First-principles data

monoclinic Hf5ZrAl2N2 in Cm, no. 8 by DFT-PBEsol => mean atomic volume 16.4 Å³ per atom
monoclinic Ta3Hf2C5 in Cm, no. 8 by LAK => DOS within ~0.4 eV of E_F 0.520 states/eV per atom
orthorhombic NaLiAl2O4 in C222_1, no. 20 by DFT-r2SCAN => compression modulus 90 GPa
orthorhombic HfO2 (hafnium oxide) in Pca2_1, no. 29, (100) face, 10.5 Å thick layer by DFT-PBEsol (remark: doubtful: it includes the strain energy of another functional's geometry) => specific surface energy 1.58 J m⁻²
tetragonal ordered CsBr0.5I0.5(110) surface in P4/mmm, no. 123, 12.4 Å thick layer by PBE+SOC => electron affinity χ 1.45 eV
cubic LiAg2Ga in Fm-3m, no. 225 by DFT (LDA) => DOS within ~0.4 eV of E_F 0.269 states/eV per atom
quartz-type germanium dioxide(0001) surface, 7.5 Å thick layer by HSE06@PBE => theoretical lowest direct band-gap energy E_dir 4.801 eV [observed: bulk GeO2 (hexagonal, quartz type, P3121): band gap = 6.6 eV]
monoclinic WMoC in P2_1/c, no. 14 by DFT-PBEsol => shortest nearest-neighbor distance 2.087 Å
triclinic ordered Si0.5Sn0.5 in P1, no. 1, Al_Si center (site 4 of 4), site fraction 1/16 by PET-MAD-S 1.6 (machine-learned potential) => substitution energy E_sub -0.12 eV
tetragonal Nb (niobium) in I4/mmm, no. 139, V_Nb^0 center, (001)-oriented, in-plane biaxial strain of +1.5%, supercell size 32 atoms by DFT-PBEsol (remark: doubtful) => DOS within ~0.4 eV of E_F 1.234 states/eV per atom
monoclinic ordered GaP0.8As0.2 in Cm, no. 8 by DFT-PBEsol => directional harmonic mean hole mass ⟨1/m_h*⟩⁻¹ 0.183 m_0, VRH shear modulus G 51.01 GPa, Young's modulus E in the Hill approximation 126.7 GPa, ν_VRH 0.241, Vickers hardness (empirical model) 7.703 GPa
low cristobalite (silica), (001) face, 8.6 Å thick layer by DFT-PBE => theoretical lowest direct band-gap energy E_dir 3.905 eV [observed: bulk SiO2 (P42/mnm): optical gap = 8.75 eV (single crystal, 290 K, optical absorption threshold)]
rhombohedral ordered Hf0.25Ti0.75N in R-3m, no. 166 by DFT (LDA) => DOS within ~0.4 eV of E_F 0.396 states/eV per atom
Ti2CoAuGe2 in Pmn21, Zn substituting for Au, 1 in 4 by DFT-PBEsol => cell parameter a 3.784 Å, unit-cell parameter b 6.283 Å, lattice constant c 7.361 Å, average of the 12 shortest interatomic distances from the doping site 2.734 Å, relative variation of the volume per atom -1.103 %
orthorhombic MnFe2Co2(001) surface in Immm, no. 71, 18.4 Å thick layer by r2SCAN+rVV10 (remark: doubtful: it includes the strain energy of another functional's geometry) => specific surface energy 2.96 J m⁻²
tetragonal ordered Hf0.5Zr0.5N(110) surface in P4/mmm, no. 123, 6.9 Å thick layer by PET-OMAD-S (machine-learned potential) => specific surface energy 1.41 J m⁻²